{"compound": "Na2CoH5", "space_group": "P4/mmm", "method": "HSE06", "calculated E_gap [eV]": 2.71}
{"compound": "Ba2MnO4F2·H2O", "space_group": "P-421m", "system": "double counting: following, kelvin: 600", "method": "PBEsol+DMFT at 600 K", "share of the density of states projected onto magnetic ions at the poorer edge of that gap [%]": 0.0}
{"compound": "CsFeO2", "space_group": "Ima2", "method": "PBE", "mean atomic volume [Å³ per atom]": 18.8}
{"compound": "Cs3FeO3", "space_group": "P63/m", "method": "r²SCAN+rVV10", "crystal density [g/cm3]": 4.56, "cohesive energy of the solid [eV/atom]": 3.75}
{"compound": "Mn2Ni2Sb", "space_group": "P3m1", "method": "r²SCAN", "ΔE_f [eV/atom]": -0.24}
{"compound": "PdCl2", "space_group": "C2/m", "method": "r²SCAN+rVV10", "mean atomic volume [Å³ per atom]": 22.9, "expt.": "PdCl2 (Pnnm): volume 23.33 Å³/atom (diffraction)"}
{"compound": "tavorite-type Fe(SO4)(OH)", "method": "r²SCAN", "magnetization M [μB per atom]": 0.00}
{"compound": "LiCaAlF6", "space_group": "P312", "method": "r²SCAN", "magnetization M [μB per atom]": 0.00}
{"compound": "CaCdB2O5", "space_group": "Pc", "method": "r²SCANh", "magnetization M [μB per atom]": 0.00}
{"compound": "NaAgF2", "space_group": "P63/mmc", "method": "r²SCAN", "calculated E_gap [eV]": 2.02}
{"compound": "SrOs2Al2B", "space_group": "P4/mmm", "method": "r²SCAN", "compression modulus [GPa]": 131}
{"compound": "Fe2Co", "space_group": "I4/mcm", "method": "PBE", "mean atomic volume [Å³ per atom]": 12.2}
{"compound": "Li2BeF4", "space_group": "Pbam", "method": "r²SCAN0", "ΔE_f [eV/atom]": -3.27, "expt.": "Li2BeF4 (R-3): formation enthalpy -2274 kJ/mol (298 K)"}
{"compound": "CuTe2Cl", "space_group": "Pcca", "method": "r²SCAN+rVV10", "mean atomic volume [Å³ per atom]": 26.6, "expt.": "CuTe2Cl (P21/c): volume 27.39 Å³/atom (diffraction)"}
{"compound": "Zr2TiNS2", "space_group": "P63/mmc", "method": "r²SCAN", "calculated E_gap [eV]": 0.00}
{"compound": "PrAsTe", "space_group": "Pnma", "method": "r²SCAN", "remark": "4f moments left out", "magnetization M [μB per atom]": 0.00}